{"formula": "CsNaS", "sg": "No. 129", "xc": "PET-MAD-S 1.6 (machine-learned potential)", "cell volume per atom [Å3/atom]": 29.9, "experiment": "volume = 30.43 Å³/atom (diffraction)"}